compound & symmetry & system & functional & remark & result & experiment \\
\hline
trigonal Pb2SnSe2Te & P3m1, #156 & - & HSE06 & - & theoretical direct band gap 0.574 eV & - \\
orthorhombic BaSnZnSb2 & Cmc2_1, #36 & under 2 GPa & HSE06 & - & mean atomic volume 30.0 Å³ per atom & - \\
monoclinic ordered SrSe0.2S0.6Te0.2 & Cm, #8 & - & r²SCAN+D4 & - & theoretical band gap 2.58 eV & - \\
orthorhombic MnGa4 & Pnnm, #58 & - & r²SCAN+SOC & not the ground state & density of states N(E) averaged over approximately EF ± 0.2 eV 0.372 states/eV per atom; maximum atom-resolved spin moment 3.771 μB; magnitude of the largest atomic orbital magnetic moment 0.010 μB & MnGa4 (cubic PtHg4 type, Im-3m): ordered moment = 0.8 μB (for Mn, 1.5 K, neutron powder diffraction) \\
BiRhI6 & C2 & -2.25% uniaxial strain along [100] & SevenNet-l3i5+D3(BJ) (machine-learned potential) & - & mean atomic volume 36.9 Å³ per atom & - \\
Hg2ZnSe3 & Cm & - & HSE06 & - & theoretical band gap 0.34 eV & - \\
monoclinic Rb2KInBr4 & P2/m, #10 & [001] axis strained uniaxially by -1% & PBEsol & - & static εr 9.9 & - \\
rhombohedral KRuF6 & R-3, #148 & - & PBEsol & doubtful & me* 7.69 m₀ & - \\